DFT results

| Crystal | Space group | System | experiment | Theory | Remark | Result |
|---|---|---|---|---|---|---|
| calcium gallium oxide CaGa10O16 | #160 | temperature: 300 | - | Boltzmann equation in the hybrid HSE06 | - | average lattice thermal conductivity at 300 K from the Boltzmann transport equation (HSE06) 4.52 W/mK; lattice contribution to the thermal conductivity at 300 K, minimized over direction (Boltzmann equation, HSE06 hybrid functional) 3.97 W/mK; highest-to-lowest directional ratio of lattice thermal conductivity κl at 300 K obtained by solving the BTE with HSE06 1.41; avg. phonon linewidth/frequency (300 K, BTE, HSE06) 2.83 % |
| stannite-type Cu2ZnSiTe4 | - | temperature: 300 | - | Boltzmann equation in the hybrid HSE06 | - | average lattice thermal conductivity at 300 K from the Boltzmann transport equation (HSE06) 7.20 W/mK; lattice contribution to the thermal conductivity at 300 K, minimized over direction (Boltzmann equation, HSE06 hybrid functional) 6.10 W/mK; highest-to-lowest directional ratio of lattice thermal conductivity κl at 300 K obtained by solving the BTE with HSE06 1.27; avg. phonon linewidth/frequency (300 K, BTE, HSE06) 1.09 % |
| chalcopyrite AgInTe2 | - | temperature: 300 | thermal conductivity 2.05 W/(m K) (polycrystal, 295 K, laser flash) | Boltzmann equation in the hybrid HSE06 | - | average lattice thermal conductivity at 300 K from the Boltzmann transport equation (HSE06) 2.36 W/mK; lattice contribution to the thermal conductivity at 300 K, minimized over direction (Boltzmann equation, HSE06 hybrid functional) 2.32 W/mK; highest-to-lowest directional ratio of lattice thermal conductivity κl at 300 K obtained by solving the BTE with HSE06 1.05; avg. phonon linewidth/frequency (300 K, BTE, HSE06) 4.15 %; wave-like tunneling fraction of κL at 300 K from the Boltzmann transport equation with HSE06 3.55 % |
| InGeTe3 | #148 | temperature: 300 | thermal conductivity 0.78 W/(m K) (polycrystal, 295 K, laser flash with Dulong-Petit heat capacity) | Boltzmann equation in the hybrid HSE06+D3 | relaxed again to a c axis 8% shorter than its try's | average lattice thermal conductivity at 300 K from the Boltzmann transport equation (HSE06) 1.55 W/mK; HSE06 lattice thermal conductivity along the least conductive direction at 300 K 0.81 W/mK; highest-to-lowest directional ratio of lattice thermal conductivity κl at 300 K obtained by solving the BTE with HSE06 2.39; avg. phonon linewidth/frequency (300 K, BTE, HSE06) 2.97 %; wave-like tunneling fraction of κL at 300 K from the Boltzmann transport equation with HSE06 7.40 % |
| manganese tungsten oxide MnWO4 | #13 | temperature: 300 | - | Boltzmann equation in the hybrid HSE06 | without scattering by spins | average lattice thermal conductivity at 300 K from the Boltzmann transport equation (HSE06) 4.40 W/mK; lattice contribution to the thermal conductivity at 300 K, minimized over direction (Boltzmann equation, HSE06 hybrid functional) 2.71 W/mK; highest-to-lowest directional ratio of lattice thermal conductivity κl at 300 K obtained by solving the BTE with HSE06 2.37 |
| alpha-Zr(SO4)2 | - | temperature: 300 | - | Boltzmann equation in the hybrid HSE06 | - | average lattice thermal conductivity at 300 K from the Boltzmann transport equation (HSE06) 1.32 W/mK; lattice contribution to the thermal conductivity at 300 K, minimized over direction (Boltzmann equation, HSE06 hybrid functional) 1.13 W/mK; highest-to-lowest directional ratio of lattice thermal conductivity κl at 300 K obtained by solving the BTE with HSE06 1.39; avg. phonon linewidth/frequency (300 K, BTE, HSE06) 6.67 %; wave-like tunneling fraction of κL at 300 K from the Boltzmann transport equation with HSE06 46.03 % |
| sodium tantalum oxide NaTa3O8 | #14 | temperature: 300 | - | Boltzmann equation in the hybrid HSE06 | - | average lattice thermal conductivity at 300 K from the Boltzmann transport equation (HSE06) 3.38 W/mK; lattice contribution to the thermal conductivity at 300 K, minimized over direction (Boltzmann equation, HSE06 hybrid functional) 2.42 W/mK; highest-to-lowest directional ratio of lattice thermal conductivity κl at 300 K obtained by solving the BTE with HSE06 1.93; avg. phonon linewidth/frequency (300 K, BTE, HSE06) 2.00 %; wave-like tunneling fraction of κL at 300 K from the Boltzmann transport equation with HSE06 15.76 % |
| PdSeO4 | #15 | temperature: 300 | - | Boltzmann equation in the hybrid HSE06 | - | average lattice thermal conductivity at 300 K from the Boltzmann transport equation (HSE06) 6.27 W/mK; lattice contribution to the thermal conductivity at 300 K, minimized over direction (Boltzmann equation, HSE06 hybrid functional) 3.47 W/mK; highest-to-lowest directional ratio of lattice thermal conductivity κl at 300 K obtained by solving the BTE with HSE06 2.50; avg. phonon linewidth/frequency (300 K, BTE, HSE06) 2.29 %; wave-like tunneling fraction of κL at 300 K from the Boltzmann transport equation with HSE06 4.38 % |
| ordered Mg0.5Zn0.5S | #33 | temperature: 300, grain: 20 | - | Boltzmann equation in the hybrid HSE06 | - | average lattice thermal conductivity at 300 K from the Boltzmann transport equation (HSE06) 12.69 W/mK; lattice contribution to the thermal conductivity at 300 K, minimized over direction (Boltzmann equation, HSE06 hybrid functional) 12.10 W/mK; highest-to-lowest directional ratio of lattice thermal conductivity κl at 300 K obtained by solving the BTE with HSE06 1.10; avg. phonon linewidth/frequency (300 K, BTE, HSE06) 1.02 %; wave-like tunneling fraction of κL at 300 K from the Boltzmann transport equation with HSE06 1.34 %; isotropically averaged κph for 20 nm grains at 300 K at the HSE06 level 2.89 W/mK |
| Ga5P3Te3 | Cm | temperature: 300, grain: 20 | - | Boltzmann equation in the hybrid HSE06 | - | average lattice thermal conductivity at 300 K from the Boltzmann transport equation (HSE06) 9.62 W/mK; lattice contribution to the thermal conductivity at 300 K, minimized over direction (Boltzmann equation, HSE06 hybrid functional) 8.79 W/mK; highest-to-lowest directional ratio of lattice thermal conductivity κl at 300 K obtained by solving the BTE with HSE06 1.22; avg. phonon linewidth/frequency (300 K, BTE, HSE06) 0.70 %; wave-like tunneling fraction of κL at 300 K from the Boltzmann transport equation with HSE06 0.90 %; isotropically averaged κph for 20 nm grains at 300 K at the HSE06 level 2.23 W/mK |
| CdAlSbTe | R3m | temperature: 300 | - | Boltzmann equation in the hybrid HSE06 | - | average lattice thermal conductivity at 300 K from the Boltzmann transport equation (HSE06) 9.60 W/mK; lattice contribution to the thermal conductivity at 300 K, minimized over direction (Boltzmann equation, HSE06 hybrid functional) 7.70 W/mK; highest-to-lowest directional ratio of lattice thermal conductivity κl at 300 K obtained by solving the BTE with HSE06 1.37; avg. phonon linewidth/frequency (300 K, BTE, HSE06) 0.77 %; wave-like tunneling fraction of κL at 300 K from the Boltzmann transport equation with HSE06 0.43 % |
| Ba2MnO3 | C2/c | temperature: 300 | - | Boltzmann equation in the hybrid HSE06 | without scattering by spins | average lattice thermal conductivity at 300 K from the Boltzmann transport equation (HSE06) 1.69 W/mK; lattice contribution to the thermal conductivity at 300 K, minimized over direction (Boltzmann equation, HSE06 hybrid functional) 1.54 W/mK; highest-to-lowest directional ratio of lattice thermal conductivity κl at 300 K obtained by solving the BTE with HSE06 1.23 |